Calculated properties

We ran RPA@r2SCAN on PdNi2InSb (space group P3m1) (remark: doubtful: it includes the strain energy of another functional's geometry) and found that its formation energy is -0.26 eV/atom. When In3AlP3As (space group Amm2) (+2.4% isotropic strain within the (010) plane) is calculated with r2SCAN+D3(BJ)-ATM, the lowest zone-centre optic mode frequency (negative when imaginary) is 55.33 1/cm. When KNaCdSnS4 (space group I-4) is calculated with r²SCAN, the static dielectric constant is 8.9. When Pb2CdSn2S5 (space group R-3m) (-1.5% isotropic strain within the (0001) plane) is calculated with PET-MAD-S 1.6 (machine-learned potential) (remark: without LO-TO splitting), the highest-frequency Γ mode without LO–TO splitting is 259 1/cm. We ran r²SCAN on Sr2IrPtGe6 (space group Amm2) and found that its formation energy is -0.62 eV/atom. We ran r2SCAN+D3(BJ) on Pd3TeSe5 (space group P3m1) and found that its calculated bandgap is 0.00 eV. We ran LDA on SbSBr (space group C2/m) (at 4 GPa) and found that its lowest zone-centre optic mode frequency (negative when imaginary) is 57.78 1/cm. We ran SevenNet-l3i5 (machine-learned potential) on InGa2AlSb4 (space group P-42m) (-1% isotropic strain within the (001) plane) and found that its cell volume per atom is 31.2 A^3/atom. When In4NP2As (space group Pm) is calculated with GGA-PBEsol, the cell volume per atom is 23.1 A^3/atom. We ran HSE on Ni2Ir (space group P-6m2) and found that its calculated bandgap is 0.00 eV. When MoIn4 (space group Im-3m) is calculated with HISS, the bulk modulus B_0 is 84 GPa. We ran sX-LDA on Lu2O2Se (space group P-3m1) (cell parameters taken from Y2O2Se) and found that its calculated bandgap is 2.38 eV. We ran r²SCAN on BaRh2In (space group R-3m) and found that its DOS within ~0.2 eV of E_F is 0.707 states/eV per atom, its ⟨v_F⟩ is 3.836 10⁵ m/s, its direction-averaged Drude plasma frequency is 3.680 eV, its intraband plasma energy for polarisation parallel to the basal plane is 4.308 eV, its ω_p ∥ c is 1.871 eV and its directionally averaged resistivity–mean free path product is 16.32 10⁻¹⁶ Ω m². We ran SevenNet-l3i5 (machine-learned potential) on SrCaN12 (space group F222) and found that its polycrystalline transverse sound velocity is 2.825 km s⁻¹ and its θ_D^el is 385.0 K. When Zn2ZrO4 (space group C2/m) is calculated with AM05, the calculated bandgap is 2.96 eV. When GdCuO2 (space group P6_3/mmc) (at 1.5 GPa) is calculated with r²SCAN, the total magnetic moment per atom is 1.75 μB/atom. We ran PET-OMat-S (machine-learned potential) on D022 VNi3 (applied [100]–[001] shear of +2.25%) (remark: without LO-TO splitting) and found that its highest-frequency Γ mode without LO–TO splitting is 269 1/cm. We ran vdW-DF-C09 on Ga4NAs3 (space group Cm) and found that its calculated bandgap is 0.00 eV. We ran MACE-MPA-0 (machine-learned potential) on In4AlSb5 (space group R3m) and found that its cell volume per atom is 34.8 A^3/atom. When BaPdInSi2 (space group I4mm) is calculated with r²SCAN, the ρ(300 K) is 36.6 uOhm cm. We ran GGA-PBEsol on Ga2Ge2O7 (space group C2/m) and found that its bulk modulus B_0 is 156 GPa. When Ta3NbC2Se4 (space group Cm) is calculated with rVV10, the cell volume per atom is 17.9 A^3/atom. We ran rev-vdW-DF2 on OsInO4 (space group P21/c) (remark: doubtful: it includes the strain energy of another functional's geometry) and found that its formation energy is -1.32 eV/atom. We ran MS2 on HfTiZnCu (space group P4mm) (remark: doubtful: it includes the strain energy of another functional's geometry) and found that its formation energy is -0.16 eV/atom. We ran GGA-PBEsol on HgCN2 (space group R-3m) and found that its modulus of rigidity (Hill average) is 12.03 GPa, its modulus of elasticity (Hill average) is 34.53 GPa, its polycrystalline Poisson's ratio ν (Hill average) is 0.435, its longitudinal sound speed in the polycrystalline material is 3.832 km s⁻¹, its polycrystalline transverse sound velocity is 1.296 km s⁻¹ and its θ_D^el is 182.3 K. We ran SevenNet-0 (machine-learned potential) on Hg2SnSiSb4 (space group I-4) and found that its lowest zone-centre optic mode frequency (negative when imaginary) is 24.19 1/cm. We ran HSE on AlInF4 (space group C2/c) (remark: doubtful; without LO-TO splitting) and found that its highest-frequency Γ mode without LO–TO splitting is 634 1/cm. We ran GGA-PBEsol on ZnGeN2 (space group R3m) and found that its formation energy is -0.12 eV/atom. We ran HSE on LiAg2Si (space group Fm-3m) and found that its lowest zone-centre optic mode frequency (negative when imaginary) is 98.10 1/cm. We ran r²SCAN on NbTiMn4 (space group F-43m) (remark: doubtful) and found that its bulk modulus B_0 is 172 GPa. When AgAlS2 (space group P3m1) (-1.5% isotropic strain within the (0001) plane) is calculated with r²SCAN, the unit cell dimension a is 3.464 Å, the unit-cell parameter c is 6.906 Å, the ρ is 4.603 g/cc, the nearest-neighbor distance averaged over all atoms is 2.398 Å, the d_min(Ag–first shell) is 2.423 Å and the longest Ag bond length in the first coordination shell is 2.706 Å. In experiments on unstrained AgAlS2 (chalcopyrite, I-42d), the density is 3.94 g/cm³. In experiments on unstrained AgAlS2 (P3m1), a = 3.5, c = 6.84 Å (diffraction). We ran r2SCAN+D3(BJ) on Na2CdSnSe4 (space group I-4) (remark: doubtful: it includes the strain energy of another functional's geometry) and found that its formation energy is -0.87 eV/atom.